Ga6Al2Se5S3 (P3m1), under biaxial strain of -1.5% in the (0001) plane
functional: r2SCAN+D3(BJ)
volume: 22.8 Å³/atom

SnSTe (Aem2)
functional: r2SCAN+rVV10
volume: 27.9 Å³/atom

Ti (R-3m), -0.8% [1-100] uniaxial strain
functional: PET-OMAD-S (machine-learned potential)
volume: 16.7 Å³/atom
expt.: unstrained Ti (P63/mmc): volume = 17.66 Å³/atom (diffraction)

Ru2CoAl3 (P4/mmm)
functional: DFT-r2SCAN
volume: 12.7 Å³/atom

AuCu2Hg (I-4m2)
functional: WC
volume: 15.1 Å³/atom

NbNi4 (R-3m)
functional: DFT-r2SCAN
volume: 12.2 Å³/atom

LuHO2 (P21/m)
functional: MACE-MPA-0 (machine-learned potential)
volume: 10.4 Å³/atom

AuCo2Sn2 (Pmma)
functional: DFT-PBEsol
volume: 16.0 Å³/atom

BaPb4Se5 (Immm)
functional: WC
volume: 30.1 Å³/atom

Hf3CN2 (C2/m), C2/m chemical order, 50% hetero-pairs
functional: DFT-PBEsol
volume: 11.6 Å³/atom

Mg4Zn3O7 (R-3m), pressurized to 2 GPa
functional: rigid-ion Morse (force field)
volume: 9.2 Å³/atom

LaCoGe (P4/nmm), AFM stacking of FM (100) layers
functional: DFT-r2SCAN
remark: doubtful
volume: 21.1 Å³/atom
expt.: LaCoGe (P4/nmm): volume = 20.60 Å³/atom (diffraction)

Ba2Ca2As2O (I4/mmm)
functional: MACE-MPA-0 (machine-learned potential)
volume: 27.7 Å³/atom

wurtzite HgS
functional: DFT (LDA)
volume: 24.2 Å³/atom
expt.: HgS (F-43m): volume = 25.05 Å³/atom (diffraction)

In7GaSb5As3 (P3m1), pressurized to 4 GPa
functional: DFT-PBEsol
volume: 29.3 Å³/atom

Sr2Ni2CP2 (C2/m)
functional: DFT-r2SCAN
volume: 17.9 Å³/atom

Sn5C4O (R-3m)
functional: DFT-PBEsol
volume: 13.8 Å³/atom

UAsTe (P4/nmm)
functional: MACE-MPA-0 (machine-learned potential)
volume: 25.0 Å³/atom
expt.: volume = 25.36 Å³/atom (diffraction)

TiNbMo6 (P4/mmm)
functional: DFT-r2SCAN
volume: 15.9 Å³/atom

MoSiO2 (P3m1)
functional: rev-vdW-DF2
volume: 11.6 Å³/atom

Ca2TeF2 (P-3m1), under biaxial strain of -1.5% in the (11-20) plane
functional: r2SCAN+SOC
volume: 20.5 Å³/atom

BaPbHfNbO6 (I-4m2)
functional: DFT-r2SCAN
volume: 13.9 Å³/atom

Ba2IrO6 (Fm-3m)
functional: DFT-r2SCAN
volume: 15.2 Å³/atom

Ta2SiSeTe (P3m1)
functional: r2SCAN+D3(BJ)
volume: 21.5 Å³/atom